Simulation summary

monoclinic ordered Sn0.5Ge0.5S0.25Se0.75 in No. 6 (+3% biaxial strain in the (001) plane) was studied in r2SCAN+rVV10, where its calculated band gap equals 1.3 eV.
tetragonal Mo2CuAl in No. 123 (on the lattice of Ti2CuAl) was studied in HSE03 (remark: without LO-TO splitting), where its highest zone-center phonon frequency equals 344 cm⁻¹.
Within r2SCAN+SOC, cubic K3VSe4 in No. 217 is found to have a volume of 31 Å³ per atom.
Within r²SCAN, tetragonal ordered Cd0.75Zn0.25Se in No. 115 is found to have a formation energy of -0.8 eV per atom.
Within DD-RSH-CAM, hexagonal LiTiNO in No. 187 (on the lattice of LiZrNO) is found to have a calculated band gap of 1.7 eV.
B2 AuZn in Pm-3m was studied in r²SCAN, where its volume equals 16 Å³ per atom. Experimentally, it has a volume of 15.58 Å³/atom (diffraction).
Within r²SCAN, Mg2GeO4 in Cmc21 (remark: without LO-TO splitting) is found to have a highest zone-center phonon frequency of 757 cm⁻¹. Experiment gives Mg2GeO4 (Fd-3m) a highest zone-centre phonon of 777 cm⁻¹ (powder, Raman).
Within PBEsol, tetragonal ordered AlAs0.8Sb0.2 in No. 119 (+1% uniaxial strain along [001]) is found to have an energy relative to the unstrained cell of 0.480 meV/atom and a uniaxial stress, positive in tension of 0.669 GPa.
Within r²SCAN, Co2Al5 in C2/m is found to have a resistivity at 300 K of 20 μΩ cm.
Within r2SCAN+D3(BJ), rhombohedral CuYTe2 in No. 160 (remark: doubtful) is found to have a mean electron effective mass of 1.11 electron masses.
tetragonal niobium digermanide (NbGe2) in No. 139 was studied in optB88-vdW, where its bulk modulus equals 123 GPa.
Within HSE06, orthorhombic K2CuBi in No. 63 is found to have a formation energy of -0.3 eV per atom.
Within vdW-DF-cx, tetragonal MgLa3Y2 in No. 123 is found to have a density of states within about 0.2 eV of the Fermi level of 1.425 states/eV per atom.
Within PBEsol, rhombohedral CrNiF6 in No. 148 is found to have a largest spin moment on one atom of 1.779 μB.
Within MACE-MPA-0 (machine-learned potential), tetragonal ordered Na0.5Li1.5Se in No. 115 is found to have a shear modulus (Hill average) of 18.94 GPa, a Young's modulus (Hill average) of 47.24 GPa, an elastic constant C11 of 59.33 GPa, an elastic constant C12 of 16.43 GPa, an elastic constant C13 of 17.47 GPa and an elastic constant C33 of 58.75 GPa.
Within LDA, wurtzite ZnTe in P63mc (+4.5% uniaxial strain along [0001], other dimensions held) is found to have a calculated smallest direct gap of 0.985 eV. Experiment gives ZnTe (P63mc) a band gap of 2.3 eV (nanostructure, micro-photoluminescence of single nanowires at room temperature).
La2Pd3NiAl2 in P3m1 was studied in LDA (remark: doubtful: it includes the strain energy of another functional's geometry), where its formation energy equals -0.7 eV per atom.
Cd2SiSeS3 in P1 (on the lattice of Hg2SiSeS3) was studied in PET-OMAD-S (machine-learned potential) (remark: without LO-TO splitting), where its highest zone-center phonon frequency equals 504 cm⁻¹.
cubic Hf3P4 in No. 220 was studied in PBEsol, where its lowest optical phonon at the zone centre (negative if imaginary) equals 80.27 cm⁻¹.
orthorhombic bismuth oxysulfide (Bi2O2S) in No. 58 was studied in LDA (remark: doubtful; without LO-TO splitting), where its highest zone-center phonon frequency equals 538 cm⁻¹.
Within r²SCAN, cubic TiNi2 in No. 227 (+0.8% uniaxial strain along [001]) is found to have a volume of 12 Å³ per atom.
trigonal silver fulminate (AgNCO) in No. 148 was studied in HLE16, where its mean electronic relative permittivity equals 2.728, its long-wavelength refractive index (mean over directions) equals 1.652 and its birefringence (extraordinary less ordinary index) equals 0.334.
Ge2MgS2Te in P3m1 was studied in PBEsol, where its elastic Debye temperature equals 283.4 K.
Within PBEsol, monoclinic MgAl2SeS3 in No. 8 is found to have a shear modulus (Hill average) of 21.29 GPa, a Young's modulus (Hill average) of 55.37 GPa, a highest zone-centre vibration of the computed cell of 470.3 cm⁻¹, an energy of mixing from MgAl2Se4 and MgAl2S4 in the P-42m structure of 3.334 meV/atom, a Poisson's ratio (Hill average) of 0.300 and a longitudinal speed of sound in a polycrystal of 5.263 km/s.
orthorhombic TiSi3O8 in No. 47 was studied in DD-r2SCANH, where its calculated smallest direct gap equals 3.695 eV.
rhombohedral Ca2Y4SO7 in No. 160 (on the lattice of Ca2In4SO7) was studied in r2SCAN+D3(BJ)-ATM, where its calculated smallest direct gap equals 3.821 eV.
Within Stillinger-Weber (force field), trigonal CdHgZnTe3 in No. 156 (remark: without LO-TO splitting) is found to have a highest zone-center phonon frequency of 263 cm⁻¹.
Within r2SCAN+D3(BJ), YHBrI in P63mc (-2% uniaxial strain along [0001]) is found to have a calculated band gap of 3.5 eV.
InGa3P2Bi2 in Amm2 was studied in SevenNet-0 (machine-learned potential) (remark: doubtful: it relaxed to a cell whose proportions differ from the given one's by over 8%), where its lowest optical phonon at the zone centre (negative if imaginary) equals 32.53 cm⁻¹.
Within r2SCAN-L, orthorhombic ordered Ga0.6Al0.4As0.2Sb0.8 in No. 44 (+0.75% uniaxial strain along [010]) is found to have an energy relative to the unstrained cell of 0.792 meV/atom and a uniaxial stress, positive in tension of 0.642 GPa.
Within HSE06, antiferrodistortive STO (+2.4% shear strain between [110] and [001]) is found to have a mean distance to the nearest neighbour of 2.092 Å, a shortest distance from Ti to its first shell of neighbours of 1.948 Å and a longest distance from Ti to its first shell of neighbours of 1.951 Å.
tetragonal NbIr in No. 123 (-1.5% uniaxial strain along [100]) was studied in LDA, where its volume equals 15 Å³ per atom. Experimentally, unstrained NbIr (P4/mmm) has a volume of 15.66 Å³/atom (diffraction).